MnMgLa$_{2}$O$_{6}$ (R$\bar{3}$, rhombohedral) | r2SCAN+U | largest atomic moment: 2.57 μB | magnetisation: 0.00 T | lead of parallel spins over the best other order: -4 meV per magnetic atom
CrMnNaF$_{6}$ (P321, trigonal) | r2SCAN+U (remark: the magnetic order is undecided) | largest atomic moment: 4.27 μB | magnetisation: 0.83 T | lead of parallel spins over the best other order: 0.0 meV per magnetic atom [expt.: CrMnNaF6 (phase not stated): saturation moment per atom 0.67 μB (4.2 K)]
Gd$_{2}$NaO$_{2}$F$_{3}$ (R3m, rhombohedral) | PBE | largest atomic moment: 6.82 μB | magnetisation: 0.00 T | lead of parallel spins over the best other order: -4 meV per magnetic atom
Sc3CoSi3 (C2/m) | r2SCAN (remark: the magnetic order is undecided) | largest atomic moment: 0.70 μB | magnetisation: 0.00 T | size of the spin polarisation at Fermi level: 0.0 % | lead of parallel spins over the best other order: -1 meV per magnetic atom
NiCuTl$_{2}$F$_{6}$ (P4/mbm, tetragonal) | r2SCAN+rVV10 | largest atomic moment: 1.68 μB | magnetisation: 0.00 T | lead of parallel spins over the best other order: -64 meV per magnetic atom
LaMnO$_{4}$B (Pnma, orthorhombic) | r2SCAN | largest atomic moment: 4.10 μB | magnetisation: 0.00 T | lead of parallel spins over the best other order: -14 meV per magnetic atom
NbCrOF$_{5}$ (P1, triclinic) | r2SCAN+rVV10 | largest atomic moment: 2.45 μB | magnetisation: 0.46 T | lead of parallel spins over the best other order: 9 meV per magnetic atom
AuCeGe (P6$_{3}$mc, hexagonal) | r2SCAN | largest atomic moment: 1.02 μB | magnetisation: 0.00 T | size of the spin polarisation at Fermi level: 0.0 % | lead of parallel spins over the best other order: -1 meV per magnetic atom [expt.: ordered moment 1.05 μB (for Ce, 1.5 K, neutron powder diffraction)]
U3Rh2CuZn3H2 (P-62m) | r2SCAN | largest atomic moment: 1.90 μB | magnetisation: 0.00 T | size of the spin polarisation at Fermi level: 0.0 % | lead of parallel spins over the best other order: -5.3 meV per magnetic atom
Fe3AsH (R-3m) | r2SCAN | largest atomic moment: 2.61 μB | magnetisation: 0.06 T | size of the spin polarisation at Fermi level: 2 % | lead of parallel spins over the best other order: -4 meV per magnetic atom
O (C2/m, monoclinic) | r2SCAN+D4 | largest atomic moment: 0.55 μB | magnetisation: 0.00 T | lead of parallel spins over the best other order: -21 meV per magnetic atom
Cr$_{3}$Ti$_{3}$SbAs$_{2}$ (P$\bar{6}$2m, hexagonal) | r2SCAN | largest atomic moment: 2.92 μB | magnetisation: 0.55 T | size of the spin polarisation at Fermi level: 34 % | lead of parallel spins over the best other order: 80 meV per magnetic atom
V$_{3}$Bi$_{2}$Na$_{2}$F$_{17}$ (P$\bar{1}$, triclinic) | r2SCAN+rVV10 | largest atomic moment: 1.52 μB | magnetisation: 0.00 T
CeNaCs$_{2}$I$_{6}$ (Fm$\bar{3}$m, cubic) | r2SCAN+U (remark: the magnetic order is undecided) | largest atomic moment: 1.02 μB | magnetisation: 0.02 T | lead of parallel spins over the best other order: 0.0 meV per magnetic atom
Y2NiMnO6 (P21/c) | r2SCAN | largest atomic moment: 2.60 μB | magnetisation: 0.54 T | lead of parallel spins over the best other order: 2 meV per magnetic atom [expt.: ordered moment 3.12 μB (for Mn, 10 K, neutron powder diffraction), saturation moment per atom 0.485 μB (polycrystal, magnetisation at 5 K and 5 T)]
VLiTe$_{2}$ (C2/m, monoclinic) | r2SCAN+rVV10 | largest atomic moment: 2.12 μB | magnetisation: 0.26 T | size of the spin polarisation at Fermi level: 81 % | lead of parallel spins over the best other order: 8 meV per magnetic atom
PdF$_{2}$ (P$\bar{1}$, triclinic) | r2SCAN | largest atomic moment: 1.30 μB | magnetisation: 0.00 T | lead of parallel spins over the best other order: -114 meV per magnetic atom
MnLi$_{2}$CsO$_{4}$ (R3m, rhombohedral) | r2SCAN+U (remark: the magnetic order is undecided) | largest atomic moment: 1.54 μB | magnetisation: 0.00 T | lead of parallel spins over the best other order: 0.0 meV per magnetic atom
Ti$_{5}$ScCl$_{12}$ (P1, triclinic) | r2SCAN+U+rVV10 (remark: the magnetic order is undecided) | largest atomic moment: 1.70 μB | magnetisation: 0.03 T
CoCs$_{2}$O$_{3}$ (Cmce, orthorhombic) | r2SCAN+U | largest atomic moment: 2.84 μB | magnetisation: 0.00 T | lead of parallel spins over the best other order: -242 meV per magnetic atom
Fe$_{3}$NaO$_{2}$N$_{2}$ (R$\bar{3}$m, rhombohedral) | r2SCAN (remark: the magnetic order is undecided) | largest atomic moment: 3.76 μB | magnetisation: 0.00 T | size of the spin polarisation at Fermi level: 0.0 % | lead of parallel spins over the best other order: -71 meV per magnetic atom
MnBa$_{3}$AsF$_{5}$ (P4/nmm, tetragonal) | r2SCAN+U | largest atomic moment: 4.30 μB | magnetisation: 0.00 T | lead of parallel spins over the best other order: -260 meV per magnetic atom
Zn$_{5}$Ir$_{2}$Co (Pbam, orthorhombic) | r2SCAN+rVV10 | largest atomic moment: 1.45 μB | magnetisation: 0.13 T | size of the spin polarisation at Fermi level: 5 % | lead of parallel spins over the best other order: 16 meV per magnetic atom
ReO2 (Fm-3m) | PBE | largest atomic moment: 0.56 μB | magnetisation: 0.40 T | size of the spin polarisation at Fermi level: 100 % | lead of parallel spins over the best other order: 18 meV per magnetic atom